Simulation summary

YNaS2 [R-3m, rhombohedral] was studied in mBEEF, where its formation enthalpy equals -2.13 eV/atom.
Experiment gives unstrained GaAs (F-43m) a band gap of 1.43 eV (bulk). zinc-blende GaAs [F-43m] (-1% biaxial strain in the (110) plane) was studied in MGGAC, where its calculated min. direct gap equals 2.113 eV.
LuInRb2S4 [P2/m, monoclinic] was studied in HSE, where its calculated min. direct gap equals 2.565 eV.
Cu2ZnGeTe4 [I-4] was studied in LDA, where its V/N equals 26.2 Å3/atom.
Cd4PbTe5 [R3m] was studied in r2SCANh+SOC, where its calculated min. direct gap equals 1.323 eV.
Within PET-MAD-S 1.6 (machine-learned potential), Au3AgCa4P4 [Imm2, orthorhombic] is found to have a formation enthalpy of -0.96 eV/atom.
Al2Sc3YN6 [P2/m, monoclinic] was studied in rVV10, where its formation enthalpy equals -1.56 eV/atom.
Within r2SCAN+rVV10, SnSc4SiO4 [Cmmm, orthorhombic] is found to have an electronic DOS in a window of about ±0.4 eV centered on the Fermi energy of 0.173 states/eV per atom.
In experiments on CuCNS (Pbca), the volume is 16.53 Å³/atom (diffraction). Within GGA-PBEsol, beta-CuCNS [R3m, rhombohedral] is found to have a V/N of 16.6 Å3/atom.
La2Mg [Cmcm, orthorhombic] was studied in SevenNet-l3i5 (machine-learned potential) (remark: without LO-TO splitting), where its top zone-centre optical mode equals 174 cm^-1.
CuRbO2 [Cmcm, orthorhombic] was studied in HSE, where its calculated electronic band gap equals 3.05 eV.
RbLi2SbBr6 [R-3] (-1.6% biaxial strain in the (0001) plane) was studied in mBEEF, where its E_strained − E_unstrained equals 0.383 meV atom⁻¹ and its average in-plane stress (tensile positive) equals -0.374 GPa.
Within HSE, Zn3HgMgS3Te2 [Cm, monoclinic] is found to have a formation enthalpy of -0.77 eV/atom.
Zn2Mg3O5 [R-3m, rhombohedral] (-1.6% biaxial strain in the (0001) plane) was studied in LDA, where its calculated electronic band gap equals 3.07 eV.
TaZr2Si2 [P4/mbm, tetragonal] was studied in GGA-PBEsol, where its formation enthalpy equals -0.91 eV/atom.
Within rVV10, Fe2CaI6 [C2/m, monoclinic] (remark: doubtful: the run may have ended in a false, metastable or unconverged electronic or spin state) is found to have a minimum optical phonon frequency ω_min at the Γ point (imaginary modes negative) of -133.1 cm^-1.